Computed values

1. In3Al4As4Sb3 in P1, #1, neutral point defect Sb_In (next to 4 Sb), vs. pure elements, 42 atoms/cell: AM05 (remark: doubtful: it includes the strain energy of another functional's geometry) formation enthalpy 1.3 eV
2. HfTi3Cr3N7 in I4mm, #107: PBEsol+DMFT (remark: not the ground state) largest persistent d-electron local moment in the paramagnet 2.798 μ_B, largest instantaneous d-shell magnetic moment 3.060 μ_B
3. Nb6Mo5Pt(001) in Immm, #71, 20.3 Å thin film: hybrid DFT (HSE06) calculated band gap E_g 0.0 eV
4. InAl3P4 in R3m, #160, point defect Tl_In, 1 out of 4: DFT (LDA) (remark: doubtful: it includes the strain energy of another functional's geometry) substitutional energy 0.9 eV
5. Mg5Pt6Al in Immm, neutral Mg vacancy (site 1 of 3), 24-atom cell, from the pure elements: hybrid DFT (HSE06) (remark: doubtful: it includes the strain energy of another functional's geometry) formation enthalpy 2.3 eV
6. RbNaCdO2(001) in C2/c, #15, 4.8 Å thin film: hybrid DFT (HSE06) electron affinity χ 1.2 eV
7. MgNi2Cu3(0001) in R-3m, #166, 6.3 Å thin film: HSEsol calculated band gap E_g 0.0 eV
8. BaPt4B4 in I4/m, #87: r2SCAN+SOC electronic density of states near the Fermi level (within about 0.4 eV) 0.225 states/eV per atom
9. hexagonal ZnTiO3, point defect Cd_Zn, 25% Cd substitution: evGW@r2SCAN (remark: doubtful: differences from other cells or methods may come from unequal k-meshes, smearings or other settings) calculated largest E_g near the Fermi energy 5.877 eV, calculated energy gap between occupied and unoccupied states 5.877 eV; vs measured: undoped ZnTiO3 (R-3): band gap 3.1 eV
10. LaRhSi2 in P21/m, (010) surface, 8.2 Å film: DFT-PBEsol calculated band gap E_g 0.0 eV; vs measured: bulk LaRhSi2 (oC16 (CeNiSi2 type), Cmcm): band gap 0 eV (a metal, no gap)
11. BaNi2Si in P63/mmc: hybrid DFT (HSE06) electronic density of states near the Fermi level (within about 0.4 eV) 0.504 states/eV per atom
12. WMo2Co2(110) in I4mm, #107, 4.4 Å thin film: DFT (r2SCAN) (remark: doubtful) work function 4.9 eV
13. LaCo2B2 in I4/mmm, (100) surface, 7.1 Å film: DFT (LDA) calculated band gap E_g 0.0 eV; vs measured: bulk LaCo2B2 (I4/mmm): band gap 0 eV (metallic, no gap)
14. gahnite (ZnAl2O4), point defect S_O, 1 out of 16: AM05 calculated largest E_g near the Fermi energy 2.944 eV, calculated energy gap between occupied and unoccupied states 2.944 eV
15. CuSnBiTe3(010) in P21/m, #11, 8.5 Å thin film: sX-LDA (remark: doubtful: this k-mesh is coarse for a metal) VBM depth below vacuum 5.4 eV
16. Nb2CrPt9 in P4/mmm, neutral Pt vacancy (site 2 of 4), 24-atom cell, from the pure elements: PET-OMat-S (machine-learned potential) formation enthalpy 2.0 eV